Calculated properties

## RuPdZnPb in No. 99
MACE-MPA-0 (machine-learned potential) results
frequency of the lowest Γ-point optical mode (negative values denote imaginary frequencies): 64.33 cm⁻¹

## hexagonal GdCl3, (0001) face, 4.0 Å thick film
GGA-PBEsol results
magnetic moment: 1.75 μB/atom

## In6AlAs7 in No. 1, neutral arsenic vacancy (V_As) (site 5 of 7), 28 atoms per supercell, pure elements as reference
PET-MAD-S 1.6+D3(BJ) (machine-learned potential) results
defect formation enthalpy ΔH_f: 2.56 eV

## NaTl-type LiZn, (111) face, 10.7 Å thick film
GGA-PBE results
average nearest-neighbor distance: 2.617 Å
slab thickness between the outermost nuclei: 9.823 Å
minimum atomic pair distance r_min: 2.521 Å

## NiCuAl3 in No. 156
MACE-MPA-0 (machine-learned potential) results
ΔE_f: -0.42 eV atom⁻¹

## RuB2 in No. 59, (100) face, 5.7 Å thick film
GGA-PBEsol results
DOS within ~0.2 eV of E_F: 0.363 states/eV per atom

## HfWTi2O8 in No. 35
GGA-PBEsol results
DOS within ~0.4 eV of E_F: 0.417 states/eV per atom
spin polarisation in the vicinity of the Fermi level: 28.28 %
largest atomic spin magnetic moment: 0.322 μ_B

## MgSiO3 in No. 12, (100) face, 18.5 Å thick film
HSE06@PBE results
electron affinity (EA): 2.67 eV

## ScZnAlO4 in No. 160, neutral oxygen vacancy (V_O) (next to 1 Al and 3 Sc), biaxial ε_∥ = -3%, (0001) plane in the ordered lattice's basis, cell size 28 atoms, μ_i at pure-element values
r²SCAN+D3(BJ)-ATM results
defect formation enthalpy ΔH_f: 7.26 eV

## NiAg2Al5 in No. 25
GGA-PBEsol results
frequency of the lowest Γ-point optical mode (negative values denote imaginary frequencies): 57.83 cm⁻¹

## In2AlGaZn2O8 in No. 160
r²SCAN results
directional harmonic mean hole mass ⟨1/m_h*⟩⁻¹: 1.531 m₀

## InAlO3 in No. 12
PW91 results
CBM effective mass: 0.23 m₀

## Ru3IrNi2Al6 in P4mm, neutral Al vacancy (next to 6 Al, 2 Ir, 2 Ni and 4 Ru), 24-atom cell
GGA-PBEsol results
average outward breathing displacement of the defect's nearest neighbours: -0.029 Å
maximum atomic displacement in the host lattice: 0.086 Å

## Li2TiO3 in No. 15
rigid-ion Morse (force field) results
V/N: 8.9 Å3/atom

## TlInP2 in No. 160
SevenNet-l3i5 (machine-learned potential) results
K_0: 45 GPa

## PtNi2 in No. 11, (010) face, 5.3 Å thick film
GGA-PBE results
workfunction: 4.82 eV

## Pt4S4Se3Te in P1, neutral Se-on-Pt antisite (next to 4 S and 2 Se), 24-atom cell
GGA-PBEsol results
remark: doubtful: the average over energy may be far from the value at the Fermi level itself, and can even change the other way
DOS within ~0.4 eV of E_F: 0.264 states/eV per atom

## A15 Mo3Al in Pm-3n, Mn substituting for Al, 1 in 8
MACE-MPA-0 (machine-learned potential) results
energy of substitution: 1.08 eV

## ZnGeHfSnO6 in R3
MACE-MPA-0 (machine-learned potential) results
remark: doubtful: the cell and its end members may not have kept one structure
E_mix (ref. ZnGeSn2O6 and ZnGeHf2O6, both R3): 5.119 meV/atom

## Hf3ZrC4 in No. 65, neutral zirconium vacancy (V_Zr), periodic cell with 32 atoms
vdW-DF-C09 results
DOS within ~0.4 eV of E_F: 0.271 states/eV per atom

## ZnCd3Se4 in No. 121, two-dimensional (2D) nanosheet, 2-layer-thick film
HSE06@PBE results
electron affinity (EA): 4.22 eV

## Ag7AuZn8 in Pm-3m
MACE-MPA-0 (machine-learned potential) results
remark: doubtful: the cell and its end members may not have kept one structure
E_mix (ref. AgZn and AuZn, both Pm-3m): -2.617 meV/atom

## hexagonal InN, (10-10) face, 6.2 Å thick film
optB88-vdW results
electron affinity (EA): 4.60 eV
experiment: InN (P63mc): electron affinity = 5.8 eV (approximate)

## SnSiO4 in No. 65
LDA results
theoretical bandgap: 2.16 eV

## PbSb2O6-type CaSb2O6, (11-20) face, 7.9 Å thick film
r²SCAN results
E_vac − E_VBM: 7.50 eV

## HfRh3 in No. 221, neutral rhodium vacancy (V_Rh), Rh-rich environment, 32 atoms per supercell
GGA-PBE results
defect formation enthalpy ΔH_f: 2.48 eV

## Al2PSb in No. 8
MACE-MPA-0 (machine-learned potential) results
V/N: 24.7 Å3/atom

## CuO in No. 131, (101) face, 10.1 Å thick film
revPBE+D3(BJ) results
remark: doubtful: it includes the strain energy of another functional's geometry
surface energy per unit area: 1.12 J/m^2

## ScGa2AlO6 in No. 146, neutral aluminum vacancy (V_Al), periodic cell with 40 atoms
GGA-PBEsol results
total spin moment per cell: 3 μ_B
largest atomic spin magnetic moment: 0.395 μ_B

## GeBiSbTe4 in R3m, sheet, 2 layers
HSE06@PBE results
remark: doubtful
E_vac − E_VBM: 4.85 eV

## CdZnSe2 in Pmc21, neutral Cd interstitial, 32-atom cell
GGA-PBE results
theoretical largest spacing between adjacent energy levels near the Fermi level: 0.447 eV
theoretical HOMO-LUMO gap: 0.447 eV
experiment: undoped CdZnSe2 (alloy, F-43m): band gap = 2.1 eV (experimental value quoted from Adachi's 2009 compilation)

## BSbO4 in No. 82, neutral lithium interstitial (Li_i), periodic cell with 24 atoms
GGA-PBEsol results
total spin moment per cell: 0.950 μ_B
largest atomic spin magnetic moment: 0.194 μ_B